Simulation summary

[r2SCAN] Y₂Ru₃Sn₅ (Ibam, No. 72): average volume per atom = 21 Å³ per atom
[r²SCAN+rVV10] Cs₂P₃ (Fddd, No. 70): average volume per atom = 35 Å³ per atom [experiment: Cs2P3 (Fmmm): volume 35.29 Å³/atom (diffraction)]
[r2SCAN] Sc6Ga2ON (Fm-3m): average volume per atom = 16 Å³ per atom
[r2SCAN] Ti₆BiSb (Amm2, No. 38): average volume per atom = 18 Å³ per atom
[r²SCAN+U] NiIn2PuO8 (C2/m): average volume per atom = 13 Å³ per atom
[r²SCAN+U] W₁₇O₄₇ (P2/m, No. 10): average volume per atom = 14 Å³ per atom [experiment: volume 13.41 Å³/atom (diffraction)]
[r²SCAN+U+rVV10] TlCu₂MoCl₈ (P-1, No. 2): average volume per atom = 25 Å³ per atom
[r2SCAN] Sr₃PdAl₃Si₂ (P-62m, No. 189): average volume per atom = 23 Å³ per atom
[r2SCAN] Li₂AlF₅ (Cmcm, No. 63): average volume per atom = 11 Å³ per atom
[r²SCAN+rVV10] Ca2Sb3 (Pnna): average volume per atom = 29 Å³ per atom
[r²SCAN+U] Na₂PuCl₅ (Cmcm, No. 63): average volume per atom = 31 Å³ per atom
[r2SCAN] La₂MgIr₃Ga₄ (P-4m2, No. 115): average volume per atom = 20 Å³ per atom
[r²SCAN+rVV10] KLiPaSe₃ (P2₁/m, No. 11): average volume per atom = 29 Å³ per atom
[r²SCAN+rVV10] C₃₀H₃₀O₆S₂ (C2, No. 5): average volume per atom = 9 Å³ per atom
[r²SCAN+U] NiVO(PO₄)₂ (Pnma, No. 62): average volume per atom = 13 Å³ per atom
[r2SCAN] devitrite (Na₂Ca₃Si₆O₁₆): average volume per atom = 13 Å³ per atom [experiment: volume 12.95 Å³/atom (diffraction)]